Q: What does DFT (PBE) give for Ti2TaVO8 in P1?
A: The formation energy per atom is -2.80 eV atom⁻¹.

Task: estimate the DFT (PBE) result for B_Si in ordered Ge1.5Si1.5N4 in R3, No. 146 (1 in 6).
Answer: substitution energy 2.72 eV

Task: estimate the r2SCAN meta-GGA result for Nb2TaZrHfN5 in Imm2, No. 44.
Answer: mean density of states in a window of roughly ±0.4 eV centred on E_F 0.360 states/eV per atom

Q: What does r2SCAN meta-GGA give for the (100) surface of D022 TiAl3 in I4/mmm (7.6 Å film)?
A: The computed bandgap energy is 0.00 eV.
When bulk TiAl3 (phase not stated) is measured, the band gap is 0 eV (metallic, no gap).

Q: What does HSE06@PBE give for LuOF in R-3m, No. 166?
A: The computed lowest direct band-gap energy E_dir is 7.161 eV.

Task: estimate the DFT (PBE) result for the (110) surface of TaNb3 in Fm-3m (4.7 Å film).
Answer: mean nearest-neighbour distance 2.705 angstrom, film thickness t from the outermost nuclear positions 2.190 angstrom and shortest interatomic distance 2.705 angstrom

Q: What does PBE0@PBE give for ZrGe3O8 in P2/m?
A: The computed bandgap energy is 4.00 eV.

Q: What does r2SCAN meta-GGA give for the ordered In0.4Ga0.6As (010) surface in Cm, No. 8 (4.1 Å film)?
A: The electron affinity χ is 3.54 eV.

Task: estimate the r2SCAN+rVV10 result for ordered Cd0.4Hg0.6Se0.4Te0.6 in Cm, No. 8 (remark: doubtful: it includes the strain energy of another functional's geometry).
Answer: formation energy per atom -0.34 eV atom⁻¹

Task: estimate the PBE+D3 result for the CsICl2 (11-20) surface in R-3m, No. 166 (6.0 Å film).
Answer: ionisation energy 5.98 eV

Task: estimate the DFT (PBEsol) result for orthorhombic ZnGeN2 in Pna21.
Answer: lattice parameter a 5.444 angstrom, b-axis length 6.409 angstrom, lattice parameter c 5.187 angstrom, density 6.094 g cm⁻³, mean nearest-neighbour distance 1.899 angstrom and shortest interatomic distance 1.857 angstrom
As measured, ZnGeN2 (Pna21) has a = 5.467, b = 6.446, c = 5.191 Å (powder XRD, on the paper's own axes).

Task: estimate the DFT (PBE) result for the Si2CGe (11-20) surface in P3m1, No. 156 (3.5 Å film).
Answer: mean nearest-neighbour distance 1.993 angstrom, film thickness t from the outermost nuclear positions 2.894 angstrom and shortest interatomic distance 1.763 angstrom